| Compound | Symmetry | Method | Remark | Result | experiment |
|---|---|---|---|---|---|
| FePdPt | I4mm | r2SCAN meta-GGA | - | compression modulus 204 GPa | - |
| As4Te6 | I-4 | r2SCAN+D4 | - | ρ 5.13 g/cc | As4Te6 (monoclinic, C2/m): density 6.25 g/cm³ |
| Ca3Cu8O11 | Ama2 | r2SCAN+U+rVV10 | - | maximum on-site magnetic moment 0.60 μ_B; saturation magnetisation μ_0M_s 0.00 T; energetic preference for ferromagnetism over the lowest-lying alternative ordering -50 meV per magnetic atom | - |
| Li5VP3 | Imm2 | r2SCAN meta-GGA | - | ρ 2.03 g/cc; signed distance to the hull of all other phases (positive above) 40 meV per atom; atomisation energy per atom 3.29 eV/atom | - |
| CuGe2O5 | Pmma | r2SCAN meta-GGA | - | ρ 4.59 g/cc; signed distance to the hull of all other phases (positive above) 70 meV per atom; atomisation energy per atom 4.72 eV/atom | - |
| MnO(OH) | Cc | r2SCAN+U | - | compression modulus 98 GPa | MnO(OH) (P21/c): bulk modulus 98 GPa (powder, synchrotron X-ray diffraction in a diamond anvil cell) |
| MnCo2CuInSi | R3m | r2SCAN meta-GGA | - | cell volume per atom 13 Å³ per atom | - |
| InNbTe3 | P3 | r2SCAN+rVV10 | the magnetic order is undecided | magnetization M 0.1 μ_B/atom | - |